yttrium chromate(V) [No. 141] by DFT (PBE) -> B0 124 GPa [lab value: bulk modulus = 136 GPa (zircon, powder, 300 K, high-pressure XRD)]